NaO₃Os (space group P2₁/m); DFT-r2SCAN; theoretical E_gap 0.69 eV; vs observed: NaO3Os (Pnma): band gap = 0.1 eV (extrapolated to 0 K, by optical conductivity)
Br₄MoO (space group I4); r2SCAN+rVV10; theoretical E_gap 0.76 eV
CsHg₂Pt₂ (space group I4/mmm); r2SCAN+rVV10; theoretical E_gap 0.00 eV
AgBiS2 (space group Fd-3m); DFT-r2SCAN; theoretical E_gap 1.07 eV; vs observed: AgBiS2 (alloy, Fm-3m): band gap = 0.79 eV (photothermal deflection spectroscopy)
Cl₇Cs₃Ni₂ (space group I4/mmm); DFT-PBE; theoretical E_gap 1.07 eV
LiPSr (space group Pnma); DFT-HSE06; theoretical E_gap 1.92 eV
Na₆NbSe₈Ta (space group Pm); DFT-HSE06; theoretical E_gap 3.05 eV
Na₂O₂ (space group P6̄2m); DD-RSH-CAM; theoretical E_gap 7.37 eV
AgBr₂Cs (space group P4/nmm); DFT-HSE06; theoretical E_gap 3.14 eV
NaO₄Ti₂ (space group Cmcm); DFT-r2SCAN; theoretical E_gap 0.00 eV
K2PaF7 (space group C2/c); DFT-HSE06; theoretical E_gap 6.36 eV
Ba₂O₉Rb₂U₂ (space group C2); DFT-HSE06; theoretical E_gap 3.81 eV
B₆LiTa₂W (space group P1̄); DFT-PBE; theoretical E_gap 0.00 eV
Ag₃AsSe₃ (space group R3c); DFT-HSE06; theoretical E_gap 1.33 eV
Al₂CdTiZr₃ (space group Pmmm); DFT-r2SCAN; theoretical E_gap 0.00 eV
Ir₂SiTi₃V₂ (space group P4̄m2); DFT-PBE; theoretical E_gap 0.00 eV